- NaAg$_2$ (Fd$\bar{3}$m), biaxially strained by +1% in the (001) plane: DFT (PBE) computed band gap 0.00 eV; vs measured: unstrained NaAg2 (Fd-3m): band gap 0 eV (a metal, no gap)
- TiWN$_2$ (P$\bar{6}$m2): DFT (PBE) V/N 10.0 Å³ per atom
- hexagonal close-packed magnesium metal: PW91 (remark: doubtful) mean density of states in a window of roughly ±0.2 eV centred on E$_F$ 0.381 states/eV per atom
- CuAu-ordered Ga2PAs (P-4m2), +0.75% biaxial strain in the (001) plane: DFT (PBEsol) C$_{33}$ 116.0 GPa, C$_{44}$ 60.29 GPa, elastic strain energy 0.731 meV per atom, mean in-plane normal stress in the tension-positive convention 0.926 GPa, Poisson's ratio (Voigt–Reuss–Hill average) 0.238, speed of sound (longitudinal, polycrystalline) 5.395 km/s
- HfSiC$_2$ (R3m), [0001] axis strained uniaxially by +2%: optB88-vdW V/N 13.3 Å³ per atom
- HfRuPdSi$_2$ (I$\bar{4}$m2): DFT (PBE) enthalpy of formation -0.68 eV atom⁻¹
- fcc copper, at 3 GPa: DFT (PBEsol) unit cell dimension a 3.548 angstrom, density ρ 9.454 g/cm^3, average nearest-neighbour interatomic distance 2.508 angstrom, minimum first-shell distance around Cu 2.508 angstrom, distance from Cu to its farthest first-shell neighbor 2.508 angstrom, dilatation ΔV/V -1.730 %; vs measured: Cu (Fm-3m) at ambient pressure: density 8900 kg/m³, or 8.9 g/cm³ (300 K); Cu (fcc, Fm-3m) at ambient pressure: a = 3.615 Å
- AuCuIn2 (P-3m1): PET-MAD-S 1.6 (machine-learned potential) (remark: without LO-TO splitting) top zone-centre optical mode 199 cm^-1
- Al$_2$BP$_3$ (P3m1), biaxially strained by -1.6% in the (0001) plane: DFT (PBEsol) (remark: without LO-TO splitting) top zone-centre optical mode 706 cm^-1
- zinc-blende ZnSe (F$\bar{4}$3m): DFT (PBEsol) speed of sound (longitudinal, polycrystalline) 4.414 km/s, polycrystalline shear wave velocity 2.331 km/s, Debye temperature (elastic) 275.2 K; vs measured: longitudinal speed of sound 4.27 km/s (298 K), transverse speed of sound 2.46 km/s, Debye temperature 289 K (calorimetric, low-temperature heat capacity)
- RhRu3 (P-6m2): DFT (r2SCAN) mean density of states in a window of roughly ±0.2 eV centred on E$_F$ 0.814 states/eV per atom, ⟨v$_F$⟩ 5.677 10⁵ m/s, orientationally averaged unscreened plasma frequency 7.547 eV, Drude plasma frequency for light polarized in the basal plane 8.115 eV, Drude plasma energy ħω_p along the c axis 6.261 eV, orientation-averaged ρλ product 5.500 10⁻¹⁶ Ω m²
- MoAg2 (Immm): WC computed band gap 0.00 eV
- ZrWN (P4/nmm): DFT (PBEsol) enthalpy of formation -0.30 eV atom⁻¹
- Al$_3$PAs$_2$ (P3m1): DFT (PBEsol) bulk modulus B 77 GPa
- AlB2-type niobium diboride, ε$_{biax}$ = +2% in the (11$\bar{2}$0) plane, all other strains zero: DFT (PBE) computed band gap 0.00 eV; vs measured: unstrained NbB2 (P6/mmm): band gap 0 eV (a metal, no gap)
- beta-sodium azide: PET-OMat-S (machine-learned potential) G$_{VRH}$ 7.97 GPa, Young's modulus (Voigt–Reuss–Hill average) 21.57 GPa, C$_{11}$ 33.70 GPa, C$_{12}$ 8.16 GPa, C$_{13}$ 19.25 GPa, C$_{33}$ 90.80 GPa